Calculated properties

Crystal, Space group, Case, Method, Remark, Result, experimental value
orthorhombic magnesium mercury zinc sulfide MgHg₂Zn₂S₅, #20, -, LDA, doubtful: it includes the strain energy of another functional's geometry, formation enthalpy -0.8 eV atom⁻¹, -
monoclinic K₂Na₄I₅Cl, #12, -, PBEsol, -, theoretical Eg^dir 3.418 eV, -
orthorhombic Nb-Pt-Pd compound Nb₂PtPd₃, #25, under biaxial strain of +1.5% in the (100) plane, LDA, -, theoretical VBM–CBM gap 0.0 eV, -
hexagonal scandium arsenide ScAs, #194, -, OFR2, -, formation enthalpy -1.4 eV atom⁻¹, "ScAs (Fm-3m): formation enthalpy -268 kJ/mol (298 K, thermochemical tables)"
tetragonal Fe-Co-Ni compound Fe₂Co₅Ni, #139, [001] axis strained uniaxially by -2%, PBEsol, -, DOS near EF (about ±0.2 eV) 1.035 states/eV per atom; near-EF spin polarization -53.16 %; maximum atom-resolved spin moment 2.528 Bohr magnetons; magnetocrystalline anisotropy per atom (positive favours an easy axis over an easy plane) -0.010 meV/atom; magneto-crystalline anisotropy energy (MAE) per volume (positive values favour an easy axis) -0.155 MJ/m³; mL (most magnetic element) 0.047 Bohr magnetons, -
Ta6WMo, Pmmm, -, PBEsol, -, DOS near EF (about ±0.4 eV) 1.066 states/eV per atom; ΔE relative to the I4/mmm configuration -0.502 meV/atom, -
cubic Ag, #229, at a pressure of 2.5 GPa, r2SCAN, -, a-axis length 3.242 Å; mass density 10.51 g/cc; average nearest-neighbor distance ⟨dNN⟩ 2.808 Å; smallest first-neighbour distance of silver 2.808 Å; longest Ag bond length in the first coordination shell 2.808 Å; volumetric strain -2.303 %, "Ag (cubic close-packed, Fm-3m) at ambient pressure: density 10.5 g/cm³"
CsRbAgSb, P21/m, -, MACE-MPA-0 (machine-learned potential), -, formation enthalpy -0.4 eV atom⁻¹, -